- CuMoO4 (Cmcm, no. 63): r2SCAN calculated band gap Eg 1.11 eV
- CuInSi2O6 (C2/c, no. 15): HSE06 calculated band gap Eg 2.31 eV
- NiPdBe (P4/nmm, no. 129): r2SCAN+rVV10 calculated band gap Eg 0.00 eV
- CrWO6 (C2/m, no. 12): HSE06 calculated band gap Eg 2.17 eV
- La11AgNb4O28 (Pm, no. 6): HSE06 calculated band gap Eg 2.07 eV
- ordered InGa0.5Al0.5O3 (P-1, no. 2): r2SCAN calculated band gap Eg 2.75 eV
- α-BeBr2: HSE06+D3 calculated band gap Eg 6.54 eV
- RbSr2NCl2 (P-3m1, no. 164): r2SCAN+rVV10 calculated band gap Eg 1.61 eV
- ZrCoBi (F-43m): HSE06 calculated band gap Eg 1.32 eV
- CaLa2HfO6 (P21/c): HSE06 calculated band gap Eg 6.37 eV
- PbGd8O13 (R-3m): r2SCAN calculated band gap Eg 2.64 eV
- In15MoO24 (C2): HSE06 calculated band gap Eg 0.00 eV
- Al3TaW3N8 (Cmcm, no. 63): r2SCAN calculated band gap Eg 0.58 eV
- MoSeS (Cm, no. 8): HSE06 calculated band gap Eg 1.57 eV; vs measured: MoSeS (P3m1): band gap 1.96 eV (film, 1 layer, 13 K, scanning tunnelling spectroscopy)
- YTiNbO6 (P21/c): DD-r2SCANH with spin-orbit coupling calculated band gap Eg 5.59 eV
- ordered Rb3LiCu2Te1.5S1.5 (Amm2, no. 38): HSE06 calculated band gap Eg 2.60 eV
- M-type GdTaO4 (C2/c): HSE06 calculated band gap Eg 5.73 eV
- Yb2LuNbO6 (P21/c): r2SCAN calculated band gap Eg 0.39 eV
- NaNiSi2O6 (C2/c, no. 15): r2SCAN calculated band gap Eg 0.00 eV
- ordered PbHf0.8Zr0.2O3 (R3c, no. 161): HSE06 calculated band gap Eg 4.09 eV
- AlGeO2(AsO4) (P1, no. 1): r2SCAN+rVV10 calculated band gap Eg 4.08 eV
- βII-Li2FeSiO4: r2SCAN+U calculated band gap Eg 3.08 eV
- Rb2CuVTe4 (Fddd): DD-r2SCANH with spin-orbit coupling calculated band gap Eg 1.51 eV
- BaSrCuScO3Se (P4/nmm): HSE06+D3 calculated band gap Eg 2.95 eV